Computed values

According to derived from HSE06, and from the study of self-trapping (r2SCAN, with the carrier's self-interaction removed), with any spin-orbit correction, HfGe2O6 (space group C2/c) has a computed bandgap with any SOC correction, minus the depth of the electron polaron level of 3.50 eV.
At the DFT (r2SCAN) level, Zn6La2Si3 (space group P-62m) shows a K0 of 87 GPa.
At the the study of a defect in DD-RSH-CAM (with r2SCAN+rVV10's lattice and size correction) level, the point defect Ca(Se) in ZnMg3Se4 (space group P-43m) shows a DD-RSH-CAM donor ionization energy of 1.02 eV, a DD-RSH-CAM acceptor transition level of the defect relative to the valence band maximum of 3.63 eV and a depth of the deepest CTL from the closest band edge (DD-RSH-CAM functional) of 1.28 eV.
According to the study of a defect (r2SCAN+rVV10, against HSE06's band edges), V on Ga's site in Ga3AsTe2Se (space group Cm) has a defect formation energy for a midgap Fermi level, minimized over the allowed atomic chemical potentials of 1.17 eV.
At the DFT (r2SCAN) level, Cu in dilute solid solution in Co6GeSi (space group P4/mmm) shows a volume change per Cu solute atom of 0.7 Å³.
According to r2SCAN+rVV10, SnThSe (space group P4/nmm) has a modulus of rigidity (G) of 53 GPa and a Young's modulus of elasticity of 134 GPa.
At the hybrid DFT (HSE06) level, In2Te3 (space group Imm2) shows a computed band-gap energy of 0.93 eV. Measurements on In2Te3 (α, F-43m) find a band gap of 1.1 eV (298 K).
According to a search for surface states (r2SCAN), β-TiAl2O5 (face: (1 1 0)) has a computed band gap at the surface of 3.30 eV.
According to r2SCAN+rVV10, AlLiNa2P2 (space group Ibam) has a ΔHf of -0.76 eV atom⁻¹.
At the DFT (r2SCAN) level, a (010)-oriented surface of InK3P2 (space group Ibam) shows a surface energy γ of 0.23 J/m2.
At the hybrid DFT (HSE06) level, W5NbY36O72 (space group P-1) shows a computed band-gap energy of 0.00 eV.
At the r2SCAN, against HSE06's band edges level, the point defect Ti(Ge) in GaGeO3 (space group P-31m) shows a donor energy level below the bottom of the conduction band of 2.42 eV and a deepest defect energy level (above the VBM or below the CBM, whichever is closer) of 1.51 eV.
At the DFT (r2SCAN) level, CdTi4C3 (space group P63/mmc) shows a K0 of 164 GPa.
At the DFT (r2SCAN) level, Sn6Fe6Tm (space group P6/mmm) shows an average volume per atom of 17.4 Å3/atom.
At the DFT (r2SCAN) level, AlInCu2Se2S2 (space group P1) shows an average volume per atom of 21.3 Å3/atom.
At the DFT (r2SCAN) level, Co5Sc6 (space group Immm) shows a current spin polarisation (positive for majority spin) of 0.00 %, a lowest plasma frequency ωp along any direction of 1.67 eV, a highest Drude plasma frequency along any direction of 2.84 eV, an electron mean free path–resistivity product λρ_0 of 29.3 10⁻¹⁶ Ω m², a product of bulk resistivity and mean free path along the most favourable axis of 23.7 10⁻¹⁶ Ω m² and a resistivity scaling figure of merit ρ0 × λ (worst axis) of 51.0 10⁻¹⁶ Ω m².
At the DFT (r2SCAN) level, Nb5P4 (space group I4/m) shows a ρ_calc of 6.07 g cm⁻³, an E_coh per atom of 5.95 eV atom⁻¹ and an electronic DOS g(EF) of 0.369 per eV per atom.
At the DFT (r2SCAN) level, HoVO4 (space group I41/a) shows an E_f(V_O) at the surface of 4.32 eV.
According to DFT (r2SCAN), Mn5Pd15B (space group P4/mmm) (remark: the magnetic order is undecided) has a site magnetic moment (max.) of 4.29 μB, a Js of 0.90 T, a magnitude of the spin polarization at the Fermi level of 26 % and an energy of the lowest non-ferromagnetic order relative to the ferromagnetic state of 1 meV per magnetic atom.
At the DFT (r2SCAN) level, ZrSi29N40 (space group Pm) shows a ΔHf of -1.27 eV atom⁻¹.
According to DFT (r2SCAN), IrMg4La (space group Pmma) has an average volume per atom of 23.4 Å3/atom.
According to r2SCAN+rVV10, Ho5V2O12 (space group C2/m) (remark: or more) has a maximum directional electron effective mass of 50 m_e and a hole effective mass in the heaviest direction of 50 m_e.
According to DFT (r2SCAN), MnSrN2 (space group P21/c) has a computed band-gap energy of 0.21 eV.
According to DFT (r2SCAN), NaPO3 (space group P-1) has a modulus of rigidity (G) of 28 GPa and a Young's modulus of elasticity of 70 GPa.
According to DFT (r2SCAN), IrW2Ti8 (space group C2/m) has an elongation of the Wulff shape of 1.1, an equilibrium crystal shape (ECS) flatness of 1.06, a Wulff area fraction of the main facet family of 16.1 %, a mean specific surface energy of the Wulff polyhedron of 2.25 J/m2 and a formation energy ΔEf for a 5 nm crystallite of 0.066 eV atom⁻¹.
At the a hydrogen-like model (on r2SCAN's band mass) level, the point defect Li(i) in Ga3ScN4 (space group Cm) (remark: a hydrogen-like estimate) shows a donor energy level below the bottom of the conduction band of 0.03 eV and a deepest defect energy level (above the VBM or below the CBM, whichever is closer) of 0.03 eV.
According to HSEsol, Sn16Zn15PdSb32 (space group P-4) has a ρ_calc of 5.81 g cm⁻³ and an energy above the convex hull of competing phases of 24 meV atom⁻¹.
At the DFT (r2SCAN) level, In4NiCa (space group Cmcm) shows a modulus of rigidity (G) of 33 GPa and a Young's modulus of elasticity of 84 GPa.
At the DFT (r2SCAN) level, CoBaN (space group Pnma) shows a K0 of 54 GPa.
According to r2SCAN+rVV10, a (011)-oriented surface of Sn3Cd3Sm2 (space group Pmmm) has a work function of 4.00 eV.
According to TASK, ZnHgO2 (space group R-3m) has a computed energy difference ΔEg between the smallest direct and fundamental band gaps in TASK of 0.05 eV.
At the G0W0@r2SCAN level, M-TaYO4 (space group C2/c) (start: r²SCAN) shows a smallest direct quasiparticle gap from G0W0 on top of r2SCAN of 6.52 eV and a lowest direct bandgap relative to the fundamental bandgap (one-shot GW from r2SCAN) of 0.17 eV. As measured, it has a band gap of 5.0 eV (transmittance).